Calculated properties

We ran r2SCAN+rVV10 on RbNiI3 (P63/mmc) and found that its energy of formation is -0.83 eV/atom. We ran HSE06 on ordered Hg0.5Zn0.5F2 (Cmmm) and found that its net moment is 0.00 μB/atom. We ran PBE on Ta4Re3Pt (Im-3m) and found that its energy of formation is -0.35 eV/atom. When VOF (Fddd) is calculated with PBE, the largest atomic moment is 1.58 μB, the magnetisation is 0.75 T, the size of the spin polarisation at Fermi level is 100 % and the lead of parallel spins over the best other order is 51 meV per magnetic atom. When Ba4SrCdBi4 (I222) is calculated with PBEsol, the volume is 41.1 Å³/atom. When NaZrIrSn (F-43m) is calculated with r2SCAN, the volume is 18.0 Å³/atom. We ran r2SCAN on hexagonal perovskite Ba5Ta4O15 and found that its electronic permittivity by r2SCAN is 4.39. When LiSrSb (P63/mmc) is calculated with LAK, the volume is 29.1 Å³/atom. Experimentally, LiSrSb (Pnma) has a volume of 27.29 Å³/atom (diffraction).